Computed values

Within HSE06, the (100) surface plane of monoclinic CuIrS$_{2}$ (copper iridium sulfide) (C2/m) (11.7 Å film) is found to have an ionization energy of 4.50 eV. Within rev-vdW-DF2, rhombohedral germanium phosphide (R$\bar{3}$m) is found to have a volume of 21.8 Å³/atom. Measurements on GeP (C2/m) find a volume of 20.75 Å³/atom (90 K, diffraction). orthorhombic VSnS$_{3}$Se (Ima2) was studied in PBEsol, where its bulk modulus equals 37 GPa. The (010) surface of BiVO4 (Pbcn) (5.9 Å film) was studied in LDA, where its ionization energy equals 7.78 eV. monoclinic Mn-Fe-Pd-Ni compound Mn$_{7}$FePd$_{6}$Ni$_{2}$ (C2) was studied in PBEsol (remark: not the ground state), where its density of states within about 0.4 eV of the Fermi level equals 0.720 states/eV per atom, its spin polarisation near the Fermi level equals -47.01 % and its largest spin moment on one atom equals 3.787 μB. The (010) surface of Zr2TiC2 (C2/m) (9.3 Å film) was studied in LDA, where its work function equals 3.45 eV. hexagonal GaAlFe6Si4 (P6/mmm) was studied in PBEsol, where its volume equals 13.0 Å³/atom. Within r2SCAN, Lu2Au2In (P4/mbm) is found to have a volume of 22.1 Å³/atom. Within PBEsol, NiPtAl2O8 (Pmmm) is found to have a calculated band gap of 0.00 eV. Within r2SCAN, a (110)-oriented orthorhombic chromium diarsenide surface (Cmc2$_{1}$) (8.8 Å film) is found to have a mean distance to the nearest neighbour of 2.429 Å, a distance between the film's outermost nuclei of 8.390 Å and a shortest distance between two atoms of 2.391 Å. triclinic Rb$_{2}$Cd$_{2}$OS$_{2}$ (P$\bar{1}$) was studied in PBEsol, where its volume equals 24.7 Å³/atom. Within r2SCAN, TaMo (Pmmm) is found to have a density of states within about 0.2 eV of the Fermi level of 0.619 states/eV per atom.